Computed values

Calculations on Mg₂Zn₂Se₃Te (R3m) with PET-OMAD-S (machine-learned potential) yield a formation energy of -0.9 eV per atom.
With r²SCAN+SOC, we obtain for LaPtSi (I41md) (-1.5% biaxial strain in the (001) plane) a volume of 22 Å³ per atom.
Calculations on VRh (P2/m) with HISS yield a volume of 13 Å³ per atom. In experiments on VRh (P4/mmm), the volume is 13.58 Å³/atom (diffraction).
With HSE06, we obtain for Ti₃CrN₄ (Pm3̄m) a formation energy of -1.6 eV per atom.
Calculations on Sc3AlN (Pm-3m) with PBEsol yield a formation energy of -1.2 eV per atom.
With PBEsol, we obtain for CdGa₂GeAs₄ (I4̄2m) a bulk modulus of 64 GPa.
With r²SCAN+D3(BJ), we obtain for K₂SbBr₅ (C2) an electron effective mass of 0.51 electron masses.
With SCAN+rVV10, we obtain for Hf₂SiGe (Pmn2₁) a formation energy of -0.8 eV per atom.
Calculations on AgBiF₄ (P4/mmm) with SevenNet-l3i5 (machine-learned potential) yield a formation energy of -2.0 eV per atom.
Calculations on Mg6TiO8 (Fm-3m) (-0.75% uniaxial strain along [001]) with SevenNet-0 (machine-learned potential) yield a lowest optical phonon at the zone centre (negative if imaginary) of 157.7 cm⁻¹.
With PBEsol, we obtain for CoCu₅ (Cmmm) a formation energy of 0.1 eV per atom.
With rSCAN, we obtain for CuSnTe2 (R-3m) a volume of 25 Å³ per atom.